At the r²SCAN, Reuss's bound at 300 K level, Lu₅Zr₃Co₁₆ [P4̄m2] shows a BR (300 K, r2SCAN) of 127.4 GPa. At the r²SCAN, Reuss's bound at 300 K level, AlB2-type CrB₂ shows a BR (300 K, r2SCAN) of 211.4 GPa. In the lab, CrB2 (P6/mmm) shows a bulk modulus of 230 GPa (powder, high-pressure X-ray diffraction). At the r²SCAN, Reuss's bound at 300 K level, Pr₃Tm [Pm3̄m] shows a BR (300 K, r2SCAN) of 32.8 GPa. According to r²SCAN, Reuss's bound at 300 K, EuCuIn₄ [Cmcm] has a BR (300 K, r2SCAN) of 50.3 GPa. According to r²SCAN, Reuss's bound at 300 K, AlAsO₄ [Cmmm] has a BR (300 K, r2SCAN) of 211.8 GPa. Experimentally, AlAsO4 (low-quartz type, P3121) has a bulk modulus of 36 GPa (single crystal, single-crystal X-ray diffraction in diamond-anvil cell). At the r²SCAN, Reuss's bound at 300 K level, ZrSnO₄ [Cmmm] shows a BR (300 K, r2SCAN) of 199.8 GPa. According to r²SCAN, Reuss's bound at 300 K, Sr6Mg23In [Fm-3m] has a BR (300 K, r2SCAN) of 28.3 GPa. At the r²SCAN, Reuss's bound at 300 K level, LuIr₃Si₇ [R3̄c] shows a BR (300 K, r2SCAN) of 186.9 GPa. According to r²SCAN, Reuss's bound at 300 K, LiTi₂N₃ [Immm] has a BR (300 K, r2SCAN) of 203.0 GPa. At the r²SCAN, Reuss's bound at 300 K level, TaCu3 [P4/nmm] shows a BR (300 K, r2SCAN) of 160.1 GPa. According to r²SCAN, Reuss's bound at 300 K, Zr₅ReOs₄ [R3̄m] has a BR (300 K, r2SCAN) of 211.9 GPa. At the r²SCAN, Reuss's bound at 300 K level, CoTaO₄ [P4̄2₁m] shows a BR (300 K, r2SCAN) of 240.6 GPa.